* Ta₂Co₃NiSi₆ (R3m, #160): r²SCAN lattice parameter along the a axis 3.831 Å, unit cell dimension c 39.11 Å, calculated density 7.678 g/cc, mean NN distance 2.314 Å, shortest bond length from Ni to its first coordination sphere 2.343 Å, longest Ni–X distance (X = first-shell neighbor) 2.356 Å
* ordered MnAl₁.₅Ga₁.₅ (C222, #21): GGA-PBEsol lattice parameter along the a axis 5.273 Å, length of lattice vector b 7.912 Å, unit cell dimension c 5.269 Å, calculated density 6.043 g/cc, mean NN distance 2.626 Å
* Pt₃Cu₄ (R3m, #160), P = 1.5 GPa: r²SCAN lattice parameter along the a axis 2.692 Å, unit cell dimension c 44.58 Å, calculated density 14.95 g/cc, mean NN distance 2.572 Å, shortest bond length from Cu to its first coordination sphere 2.494 Å, longest Cu–X distance (X = first-shell neighbor) 2.692 Å
* Hf₄MoGa (P4/mcc, #124): r²SCAN lattice parameter along the a axis 6.718 Å, unit cell dimension c 5.303 Å, calculated density 12.21 g/cc, mean NN distance 2.784 Å
* C6H6S6 (P21/c): HSE06+D3 lattice parameter along the a axis 8.100 Å, length of lattice vector b 6.181 Å, unit cell dimension c 10.33 Å, calculated density 1.778 g/cc, mean NN distance 1.311 Å, β angle of the conventional unit cell 102.3 degrees [observed: a = 8.111, b = 6.146, c = 10.242 Å (293 K, X-ray diffraction, on the paper's own axes)]
* HfTiCoIn (P4mm, #99), uniaxial strain ε = +2% along [110]: GGA-PBEsol lattice parameter along the a axis 3.008 Å, unit cell dimension c 7.429 Å, calculated density 9.886 g/cc, mean NN distance 2.670 Å, shortest bond length from Co to its first coordination sphere 2.476 Å, longest Co–X distance (X = first-shell neighbor) 3.008 Å
* LuNi5 (P6/mmm), +3% uniaxial strain along [0001]: GGA-PBEsol lattice parameter along the a axis 4.726 Å, unit cell dimension c 4.013 Å, calculated density 10.02 g/cc, mean NN distance 2.445 Å, shortest bond length from Lu to its first coordination sphere 2.729 Å, longest Lu–X distance (X = first-shell neighbor) 3.100 Å [observed: unstrained LuNi5 (P6/mmm): a = 4.834, c = 3.969 Å (diffraction)]
* Sc₆NiPt₃Cu₆ (P6̄, #174), P = 1.5 GPa: r²SCAN lattice parameter along the a axis 6.573 Å, unit cell dimension c 7.076 Å, calculated density 8.121 g/cc, mean NN distance 2.602 Å, shortest bond length from Cu to its first coordination sphere 2.493 Å, longest Cu–X distance (X = first-shell neighbor) 3.157 Å
* Ti₃Co₂Ga₃ (P6̄2m, #189): r²SCAN lattice parameter along the a axis 6.644 Å, unit cell dimension c 2.968 Å, calculated density 6.887 g/cc, mean NN distance 2.529 Å
* Ru2CoNiAl4 (P4mm): r²SCAN lattice parameter along the a axis 2.942 Å, unit cell dimension c 11.52 Å, calculated density 7.125 g/cc, mean NN distance 2.512 Å
* ordered Mg₀.₄Cd₀.₄Zn₀.₂S (P1, #1): HSE lattice parameter along the a axis 4.026 Å, length of lattice vector b 6.974 Å, unit cell dimension c 9.028 Å, calculated density 3.582 g/cc, mean NN distance 2.429 Å
* C₁₆F₈I₂ (P2₁/c, #14), P = 2 GPa: r2SCAN+D3(BJ) lattice parameter along the a axis 11.77 Å, length of lattice vector b 4.847 Å, unit cell dimension c 13.36 Å, calculated density 2.861 g/cc, mean NN distance 1.376 Å, shortest bond length from C to its first coordination sphere 1.217 Å [observed: C16F8I2 (P21/c): a = 11.826, b = 5.078, c = 14.472 Å (single crystal, 123 K, single-crystal X-ray diffraction, on the paper's own axes)]
* ordered Sn₀.₅Ge₀.₅Si₂C₂ (Cm, #8), (010) biaxial strain, ε = -2.4%: r²SCAN lattice parameter along the a axis 16.96 Å, length of lattice vector b 3.317 Å, unit cell dimension c 4.671 Å, calculated density 4.613 g/cc, mean NN distance 1.934 Å, shortest bond length from Ge to its first coordination sphere 2.251 Å
* Nb3Au (Pm-3n), +3% biaxial strain in the (111) plane: r²SCAN lattice parameter along the a axis 5.258 Å, calculated density 10.90 g/cc, mean NN distance 2.701 Å, shortest bond length from Nb to its first coordination sphere 2.630 Å, longest Nb–X distance (X = first-shell neighbor) 3.357 Å, out-of-plane strain normal to (111) -3.638 % [observed: unstrained Nb3Au (A15, Pm-3n): a = 5.21 Å]
* ordered Cd₀.₂Zn₀.₈Se₀.₆Te₀.₄ (Cm, #8), (001) biaxial strain, ε = -0.8%: HSE lattice parameter along the a axis 13.83 Å, length of lattice vector b 4.172 Å, unit cell dimension c 10.39 Å, calculated density 5.482 g/cc, mean NN distance 2.525 Å, shortest bond length from Se to its first coordination sphere 2.471 Å
* LiMgPdSn (F-43m): r²SCAN lattice parameter along the a axis 6.455 Å, calculated density 6.331 g/cc, mean NN distance 2.795 Å [observed: a = 6.42 Å (diffraction)]
* MnAu₂Ga (Pmmm, #47): GGA-PBEsol lattice parameter along the a axis 3.540 Å, length of lattice vector b 4.202 Å, unit cell dimension c 4.260 Å, calculated density 13.59 g/cc, mean NN distance 2.747 Å
* TiCo2Sn (P4/mmm): r²SCAN lattice parameter along the a axis 3.098 Å, unit cell dimension c 5.942 Å, calculated density 8.285 g/cc, mean NN distance 2.616 Å, shortest bond length from Ti to its first coordination sphere 2.583 Å, longest Ti–X distance (X = first-shell neighbor) 2.583 Å [observed: TiCo2Sn (AlCu2Mn type, Fm-3m): density = 8.49 g/cm³ (X-ray density)]
* CaInSn (P6₃/mmc, #194), P = 1.5 GPa: r²SCAN lattice parameter along the a axis 5.127 Å, unit cell dimension c 6.873 Å, calculated density 5.809 g/cc, mean NN distance 3.114 Å, shortest bond length from Sn to its first coordination sphere 2.960 Å, longest Sn–X distance (X = first-shell neighbor) 3.436 Å
* Sr2Fe2O5 (Pbcm): r²SCAN lattice parameter along the a axis 5.426 Å, length of lattice vector b 11.17 Å, unit cell dimension c 16.01 Å, calculated density 5.023 g/cc, mean NN distance 2.026 Å, shortest bond length from O to its first coordination sphere 1.867 Å [observed: a = 5.523 Å (single crystal, 100 K, single-crystal synchrotron X-ray diffraction, on the paper's own axes)]
* Ca₂MoO₅ (C2, #5), (001) biaxial strain, ε = -2.25%: HSE lattice parameter along the a axis 10.25 Å, length of lattice vector b 4.258 Å, unit cell dimension c 6.469 Å, calculated density 3.610 g/cc, mean NN distance 1.946 Å, shortest bond length from Ca to its first coordination sphere 2.280 Å
* SrLaPt₂P₂ (P3̄m1, #164), (0001) biaxial strain, ε = -2%: r²SCAN lattice parameter along the a axis 4.087 Å, unit cell dimension c 8.749 Å, calculated density 8.902 g/cc, mean NN distance 2.642 Å, shortest bond length from Sr to its first coordination sphere 3.252 Å, longest Sr–X distance (X = first-shell neighbor) 3.276 Å
* ordered W₀.₅Mo₀.₅Se₀.₇₅Te₁.₂₅ (Cm, #8), P = 4 GPa: r2SCAN+rVV10 lattice parameter along the a axis 27.07 Å, length of lattice vector b 3.405 Å, unit cell dimension c 5.893 Å, calculated density 8.984 g/cc, mean NN distance 2.598 Å, shortest bond length from Mo to its first coordination sphere 2.535 Å
* V2GaSn2 (Cmce): GGA-PBE lattice parameter along the a axis 5.626 Å, length of lattice vector b 18.84 Å, unit cell dimension c 6.768 Å [observed: a = 5.603, b = 18.798, c = 6.719 Å (diffraction, on the paper's own axes)]
* MgSnF₆ (P312, #149): HSE lattice parameter along the a axis 5.001 Å, unit cell dimension c 4.733 Å, calculated density 4.162 g/cc, mean NN distance 1.981 Å
* Sr2Zn4Ga3Sn (P-4m2), -2.4% biaxial strain in the (110) plane: r²SCAN lattice parameter along the a axis 4.393 Å, unit cell dimension c 10.68 Å, calculated density 6.164 g/cc, mean NN distance 2.691 Å, shortest bond length from Sr to its first coordination sphere 3.273 Å, longest Sr–X distance (X = first-shell neighbor) 3.541 Å
* Mg₂HfGeO₆ (R3, #146), uniaxial strain ε = +1.2% along [0001]: HSE lattice parameter along the a axis 5.112 Å, unit cell dimension c 13.98 Å, calculated density 6.228 g/cc, mean NN distance 1.952 Å, shortest bond length from O to its first coordination sphere 1.863 Å, longest O–X distance (X = first-shell neighbor) 2.205 Å
* CsAgS₃ (C2/c, #15), (001) biaxial strain, ε = +2%: HSE lattice parameter along the a axis 6.344 Å, length of lattice vector b 14.05 Å, unit cell dimension c 7.614 Å, calculated density 3.541 g/cc, mean NN distance 2.425 Å, shortest bond length from Ag to its first coordination sphere 2.369 Å
* TaNi₃Si₅ (Imm2, #44): r²SCAN lattice parameter along the a axis 3.824 Å, length of lattice vector b 11.83 Å, unit cell dimension c 5.502 Å, calculated density 6.635 g/cc, mean NN distance 2.336 Å
* Cd3MgS2Te2 (Pmm2), -1.6% biaxial strain in the (100) plane: r²SCAN lattice parameter along the a axis 4.331 Å, length of lattice vector b 4.487 Å, unit cell dimension c 11.90 Å, calculated density 4.888 g/cc, mean NN distance 2.621 Å, shortest bond length from Mg to its first coordination sphere 2.473 Å
* C₂H₅N₃O₃ (Cc, #9), P = 4 GPa: r2SCAN+D3(BJ) lattice parameter along the a axis 9.250 Å, length of lattice vector b 3.266 Å, unit cell dimension c 12.34 Å, calculated density 2.135 g/cc, mean NN distance 1.089 Å, shortest bond length from O to its first coordination sphere 1.027 Å [observed: C2H5N3O3 (Cc): a = 9.397, b = 3.673, c = 12.751 Å (single crystal, 77 K, single-crystal X-ray diffraction, on the paper's own axes)]
* NbAl6 (C2/m), +0.8% uniaxial strain along [001]: r²SCAN lattice parameter along the a axis 9.533 Å, length of lattice vector b 2.838 Å, unit cell dimension c 8.627 Å, calculated density 3.683 g/cc, mean NN distance 2.769 Å, shortest bond length from Nb to its first coordination sphere 2.810 Å